Computed values

GGA-PBEsol gives CrBO4 (I-4) a highest spin magnetic moment among all atomic sites of 0.937 μ_B.

Measurements on SrVO2H (P4/mmm) find an ordered moment of 1.56 μB (for V). HSE predicts that SrVO2H (P4/mmm) has a highest spin magnetic moment among all atomic sites of 1.766 μ_B.

Experiment gives unstrained LaCrO3 (Pnma) an ordered moment of 2.49 μB (powder, for Cr, neutron diffraction). mBJ predicts that rhombohedral perovskite LaCrO3 ((10-10)-plane biaxial strain: -3%) has a highest spin magnetic moment among all atomic sites of 2.620 μ_B.

SCAN+rVV10 predicts that ScMnAsO (P4/nmm) (parallel spins) has a highest spin magnetic moment among all atomic sites of 2.202 μ_B.

vdW-DF2 gives Sr4CrFeO6 (C2/m) ([001] axis strained uniaxially by +0.8%) a highest spin magnetic moment among all atomic sites of 3.254 μ_B.

HSE gives K3RhO4 (I4/mmm) a highest spin magnetic moment among all atomic sites of 0.911 μ_B.

DFT-LDA predicts that BaSrLaRuO6 (F-43m) (remark: not the ground state) has a highest spin magnetic moment among all atomic sites of 1.236 μ_B.

TASK gives NaBaVF6 (P312) ((0001)-plane biaxial strain: +1%) a highest spin magnetic moment among all atomic sites of 1.970 μ_B.

HSE predicts that K6Fe2O5 (Cm) ([001] axis strained uniaxially by -0.8%) (remark: doubtful: the cell may not be fully relaxed) has a highest spin magnetic moment among all atomic sites of 3.570 μ_B and a strain energy of 0.249 meV atom⁻¹.

PBEsol+U+SOC gives GdKS2 (R-3m) a highest spin magnetic moment among all atomic sites of 6.828 μ_B and a maximum absolute site-resolved orbital moment m_orb of 0.007 μ_B.

r²SCAN gives Zr4FeN2 (Cmcm) (ferromagnetic) (remark: doubtful) a highest spin magnetic moment among all atomic sites of 1.360 μ_B.

AM05 gives Cr5Ir (P4/mmm) (-1.5% biaxial strain in the (001) plane) (remark: doubtful) a highest spin magnetic moment among all atomic sites of 0.001 μ_B.

HSE gives TiV3C2N2 (P-6m2) a highest spin magnetic moment among all atomic sites of 1.070 μ_B.

GGA-PBEsol gives RbFeGaF6 (P312) ([0001]–[1-100] shear strain: +2.4%) a highest spin magnetic moment among all atomic sites of 3.520 μ_B and a τ_shear of 0.288 GPa.

r²SCAN predicts that Cr3Rh13 (Amm2) (under an applied pressure of 8 GPa) (remark: doubtful) has a highest spin magnetic moment among all atomic sites of 2.644 μ_B.

r2SCANh gives RaMoF6 (R-3m) a highest spin magnetic moment among all atomic sites of 1.741 μ_B.

TASK gives Sr2CrTaO6 (P4/mbm) (remark: not the ground state) a highest spin magnetic moment among all atomic sites of 2.924 μ_B and a median photon energy of the optical transitions of 8.110 eV.

MS0 predicts that K2NiBr4 (I4/mmm) has a highest spin magnetic moment among all atomic sites of 1.653 μ_B.

HSE gives MnSn2O2Cl2 (C2/m) (spins up-up-down) a highest spin magnetic moment among all atomic sites of 4.545 μ_B and an energy difference ΔE with respect to the FM-initialised solution of -7.809 meV per Mn atom.

r²SCAN predicts that Ti2W3O12 (Pbcn) (on the lattice of In2W3O12) has a highest spin magnetic moment among all atomic sites of 0.709 μ_B.

GGA-PBEsol gives FeIr2 (P-3m1) (spin spiral, turn angle 120°) a highest spin magnetic moment among all atomic sites of 2.170 μ_B and a DOS within ~0.4 eV of E_F of 1.073 states/eV per atom.

vdW-DF2 predicts that La2NiGaO6 (C2/m) (spins ferromagnetic) has a highest spin magnetic moment among all atomic sites of 0.770 μ_B.

GGA-PBEsol gives KRbNaHoF6 (F-43m) a highest spin magnetic moment among all atomic sites of 3.856 μ_B.

Experimentally, NiWO4 (P2/c) has an ordered moment of 2.25 μB (for Ni, by neutron diffraction, on a single crystal). PBEsol+SOC gives wolframite NiWO4 a highest spin magnetic moment among all atomic sites of 1.540 μ_B and a maximum absolute site-resolved orbital moment m_orb of 0.163 μ_B.